First-principles data

Compound, Symmetry, Functional, Lattice constant a [Å], Lattice constant c [Å], Density [g/cm³], Mean distance to the nearest neighbour [Å], Mean spacing of the layers [Å], experimental value
1T-platinum(IV) selenide, P-3m1, rev-vdW-DF2, 3.784, 4.980, 9.493, 2.539, 4.980, "a = 3.728, c = 5.031 Å (diffraction), density = 9.53 g/cm³"